DFT results

- BaCaZr₂O₆ in Amm2: SevenNet-0 (machine-learned potential) cell volume per atom 14.9 Å³ per atom
- Ge3Si3N8 in Cc, +0.75% biaxial strain in the (001) plane: MACE-MPA-0 (machine-learned potential) cell volume per atom 11.8 Å³ per atom
- cubic perovskite CsPbF₃: DFT-PBE cell volume per atom 23.5 Å³ per atom; vs measured: volume = 21.77 Å³/atom (diffraction)
- LaYSc₂O₆ in R32: MACE-MPA-0 (machine-learned potential) cell volume per atom 13.1 Å³ per atom
- MnP-type NiSi, under 2 GPa pressure: PET-OMAD-S (machine-learned potential) cell volume per atom 11.7 Å³ per atom; vs measured: NiSi (Pnma) at ambient pressure: volume = 12.15 Å³/atom (diffraction)
- Sr2FeO3Cl in P4/nmm, spins ferromagnetic: DFT-PBEsol cell volume per atom 15.4 Å³ per atom; vs measured: Sr2FeO3Cl (P4/nmm): volume = 15.72 Å³/atom (diffraction)
- BaRu₂As₂ in I4/mmm, under 20 GPa pressure: CHGNet 0.3.0 (machine-learned potential) cell volume per atom 17.6 Å³ per atom
- Co in Fm3̄m, ε_[111] = +1.5%, uniaxial: WC cell volume per atom 10.6 Å³ per atom; vs measured: unstrained Co (Fm-3m): volume = 11.13 Å³/atom (291 K, diffraction)
- Ga₄Se₃S in P3m1: r2SCAN+D3(BJ) cell volume per atom 23.7 Å³ per atom
- CdHg4STe4 in Imm2: MACE-MPA-0+D3(BJ) (machine-learned potential) cell volume per atom 33.1 Å³ per atom
- La₂MgGe₃Si₃ in Amm2: SevenNet-0 (machine-learned potential) (remark: doubtful: it relaxed to a cell whose proportions differ from the given one's by over 8%) cell volume per atom 22.6 Å³ per atom
- Ti₅Co₁₁ in P4mm, (100) in-plane biaxial strain of +1.6%: PET-OMat-S (machine-learned potential) cell volume per atom 12.1 Å³ per atom